Computed values

Calculations on TaWN (space group P4/nmm) with DFT-r2SCAN yield a bulk modulus of 340 GPa.
With DFT-r2SCAN, we obtain for Sn4Rh (space group I41/acd, #142) a shear modulus of 36 GPa and a Young's modulus of 93 GPa.
Calculations on Ni8OSe15 (space group P1, #1) with DFT-r2SCAN yield an energy of formation of -0.3 eV per atom.
In experiments on SnS (Pnma), the electronic permittivity is 14 (single crystal, along c, 300 K, oscillator fit to polarised far-infrared reflectivity). Calculations on tin monosulfide (space group P213, #198) with DFT-r2SCAN yield an electronic permittivity by r2SCAN of 9.44.
Calculations on Zn2YNdAs2O2 (space group R3m, #160) with DFT-HSE06 (remark: 4f levels left out) yield a computed least direct gap of 1.72 eV and a computed band gap with spin-orbit coupling of 1.50 eV.
With DFT-r2SCAN, we obtain for OsCuO4 (space group Cmmm, #65) a volume of 10 Å³ per atom.
With r2SCAN+D4, we obtain for Te6S3O20 (space group Pm) an energy of formation of -1.2 eV per atom.
With DFT-r2SCAN, we obtain for PbNa2Cs2Si11As10P2 (space group Pm, #6) a volume of 28 Å³ per atom.
With DFT-HSE06, we obtain for Li6TaSb17O48 (space group C2) a net moment of 0.0 μB per atom.
With DFT-r2SCAN, we obtain for Hg7MoAs7P6 (space group R3, #146) a bulk modulus of 19 GPa.
With DFT-r2SCAN, we obtain for ThCe2PbGe4O16 (space group C2, #5) an energy of formation of -2.4 eV per atom.
Calculations on the (001) surface plane of ReDyNa2O6 (space group P21/c, #14) with DFT-r2SCAN (remark: 4f levels left out) yield an ionization potential of 5.3 eV.
With DFT-r2SCAN, we obtain for AlNi10V3 (space group C2/m, #12) a bulk modulus of 221 GPa.
With r2SCANh, we obtain for Rb2HfTe3 (space group P21/c) a net moment of 0.0 μB per atom.
With r2SCAN+rVV10, we obtain for ordered CdSnSb1.5P0.5 (space group C2, #5) a bulk modulus of 49 GPa.
Calculations on CdThSe3 (space group Cmcm) with r2SCAN+rVV10 yield a net moment of 0.0 μB per atom.
Experimentally, CaO (Fm-3m) has a band gap of 6.9 eV (rocksalt). Calculations on rock-salt CaO (space group Fm-3m) with DFT-HSE06 yield a computed band gap of 5.3 eV.
Calculations on the (11-21) surface plane of Fe14Ca4O25 (space group P321, #150) with r2SCAN+U yield a surface energy of 1.3 J/m².
Calculations on CrW (space group Pm-3m, #221) with DFT-r2SCAN (remark: the magnetic order is undecided) yield a net moment of 0.0 μB per atom.
With r2SCAN+U+rVV10, we obtain for Cu7La10O22 (space group Cmmm, #65) a volume of 13 Å³ per atom.
Calculations on Al17Lu4Gd8Si3O45N3 (space group P1, #1) with r2SCAN+U, at the ground state's structure yield an estimated depth of Ce³⁺'s 5d level below the conduction band of 0.39 eV.
With DFT-r2SCAN, we obtain for Gd6O(CO3)6(OH)4 (space group P3) (remark: the magnetic order is undecided) a largest atomic moment of 6.90 μB, a magnetisation of 0.00 T and a lead of parallel spins over the best other order of 0.0 meV per magnetic atom.
Measurements on BaO (NaCl type, Fm-3m) find a smallest direct gap of 3.98 eV (single crystal, 2 K, direct gap at X point). With DFT-HSE06, we obtain for barium oxide (space group I41md, #109) a computed least direct gap of 3.85 eV.
With G0W0 with spin-orbit coupling, we obtain for YSiTe3 (space group R-3, #148) a computed band gap of 1.9 eV.